Calculated properties

tetragonal copper hafnium arsenide CuHf₂As₃ (space group P-4m2)
functional: PBEsol
remark: without LO-TO splitting
highest-frequency Γ mode without LO–TO splitting: 223 cm^-1

rhombohedral Ge₂BiSbSe₅ (space group R3m)
functional: LDA
remark: without LO-TO splitting
highest-frequency Γ mode without LO–TO splitting: 218 cm^-1

Ba2MgS3 (space group Immm)
functional: PBEsol
remark: without LO-TO splitting
highest-frequency Γ mode without LO–TO splitting: 255 cm^-1

tetragonal intermetallic ScPtPd₂ (space group P4/mmm)
functional: HSE06
remark: without LO-TO splitting
highest-frequency Γ mode without LO–TO splitting: 206 cm^-1

orthorhombic cobalt bismuth selenide CoBiSe (space group Pmn2₁)
functional: HSE06
remark: without LO-TO splitting
highest-frequency Γ mode without LO–TO splitting: 280 cm^-1

monoclinic niobium carbide Nb₃C₂ (space group C2/m)
functional: PET-MAD-S 1.6 (machine-learned potential)
remark: without LO-TO splitting
highest-frequency Γ mode without LO–TO splitting: 643 cm^-1

TaRu5Al4 (space group P4/mmm)
functional: PET-MAD-S 1.6 (machine-learned potential)
remark: without LO-TO splitting
highest-frequency Γ mode without LO–TO splitting: 383 cm^-1

rhombohedral indium gallium antimonide In₂Ga₅Sb₇ (space group R3m)
functional: PBEsol
remark: without LO-TO splitting
highest-frequency Γ mode without LO–TO splitting: 213 cm^-1

orthorhombic scandium aluminum nitride Sc₂AlN₃ (space group Immm), -1% uniaxial strain along [001]
functional: PBEsol
remark: without LO-TO splitting
highest-frequency Γ mode without LO–TO splitting: 633 cm^-1

cubic intermetallic Nb₂CrMn (space group Fm-3m), -2% uniaxial strain along [001]
functional: PET-OMat-S (machine-learned potential)
remark: without LO-TO splitting
highest-frequency Γ mode without LO–TO splitting: 263 cm^-1

anti-CdI2-type Ti₂O, +1.5% shear strain between [11-20] and [1-100]
functional: GFN1-xTB (tight binding)
remark: without LO-TO splitting
highest-frequency Γ mode without LO–TO splitting: 345 cm^-1

tetragonal rubidium chromium bromide Rb₂CrBr₄ (space group I4/mmm)
functional: MACE-MPA-0 (machine-learned potential)
remark: without LO-TO splitting
highest-frequency Γ mode without LO–TO splitting: 198 cm^-1

tetragonal intermetallic TiAgAu (space group I4mm)
functional: HSE06
remark: without LO-TO splitting
highest-frequency Γ mode without LO–TO splitting: 221 cm^-1

orthorhombic CuSiO₃ (space group Pmma)
functional: r2SCAN+rVV10
remark: not the ground state; without LO-TO splitting
highest-frequency Γ mode without LO–TO splitting: 1090 cm^-1

tetragonal intermetallic RhCu₇ (space group P4/mmm)
functional: GFN1-xTB (tight binding)
remark: without LO-TO splitting
highest-frequency Γ mode without LO–TO splitting: 162 cm^-1

rhombohedral potassium yttrium niobium oxide KY₂NbO₆ (space group R3)
functional: r²SCAN
remark: without LO-TO splitting
highest-frequency Γ mode without LO–TO splitting: 692 cm^-1

chalcopyrite ZnGeSb₂ (space group I-42d), +1.5% biaxial strain in the (001) plane
functional: LDA
remark: without LO-TO splitting
highest-frequency Γ mode without LO–TO splitting: 225 cm^-1

AgBiOTe (space group P4/nmm)
functional: r²SCAN
remark: without LO-TO splitting
highest-frequency Γ mode without LO–TO splitting: 374 cm^-1

rhombohedral indium sulfide InS (space group R-3m), -3% biaxial strain in the (0001) plane, other dimensions held
functional: PET-OMAD-S+D3(BJ) (machine-learned potential)
remark: without LO-TO splitting
highest-frequency Γ mode without LO–TO splitting: 333 cm^-1
observed: unstrained InS (Pnnm): highest zone-centre phonon 317.6 cm⁻¹ (single crystal, 300 K, Raman scattering)

rhombohedral aluminum indium sulfide Al₃InS₆ (space group R3), on the lattice of Sc3InS6
functional: PBEsol
remark: without LO-TO splitting
highest-frequency Γ mode without LO–TO splitting: 317 cm^-1

chalcopyrite CdSnAs2 (space group I-42d), +1.6% biaxial strain in the (110) plane, other dimensions held
functional: MACE-MPA-0+D3(BJ) (machine-learned potential)
remark: without LO-TO splitting
highest-frequency Γ mode without LO–TO splitting: 206 cm^-1

InBSb2 (space group P-4m2), -1% uniaxial strain along [100]
functional: r²SCAN
remark: without LO-TO splitting
highest-frequency Γ mode without LO–TO splitting: 505 cm^-1

tetragonal intermetallic PtCu₃ (space group I4/mmm)
functional: PET-OMAD-S (machine-learned potential)
remark: without LO-TO splitting
highest-frequency Γ mode without LO–TO splitting: 239 cm^-1

trigonal BaTiAs₂O₈ (space group P-3)
functional: PBEsol
remark: without LO-TO splitting
highest-frequency Γ mode without LO–TO splitting: 915 cm^-1

trigonal ZrMo₂SiC₄ (space group P3m1)
functional: PBEsol
remark: without LO-TO splitting
highest-frequency Γ mode without LO–TO splitting: 753 cm^-1

cubic perovskite PbTiO₃
functional: HSE12
remark: without LO-TO splitting
highest-frequency Γ mode without LO–TO splitting: 494 cm^-1
observed: PbTiO3 (tetragonal, P4mm): highest zone-centre phonon 794 cm⁻¹ (single crystal, A1(LO3) mode, Raman)

orthorhombic LaInOSe₂ (space group Aem2)
functional: PBEsol
remark: without LO-TO splitting
highest-frequency Γ mode without LO–TO splitting: 452 cm^-1

Ga3AlN2P2 (space group Cm)
functional: PET-OMAD-S (machine-learned potential)
remark: without LO-TO splitting
highest-frequency Γ mode without LO–TO splitting: 553 cm^-1

YAuSe2 (space group C2/m)
functional: HSE06
remark: without LO-TO splitting
highest-frequency Γ mode without LO–TO splitting: 253 cm^-1

L10 NiFe (space group P4/mmm), +1.2% shear strain between [001] and [100]
functional: EAM (force field)
remark: without LO-TO splitting
highest-frequency Γ mode without LO–TO splitting: 298 cm^-1

orthorhombic indium gallium arsenide InGaAs₂ (space group Pmn2₁)
functional: r²SCAN
remark: without LO-TO splitting
highest-frequency Γ mode without LO–TO splitting: 251 cm^-1

orthorhombic CSe (space group Pnma), at 1.5 GPa
functional: r2SCAN+D3(BJ)
remark: doubtful; without LO-TO splitting
highest-frequency Γ mode without LO–TO splitting: 1047 cm^-1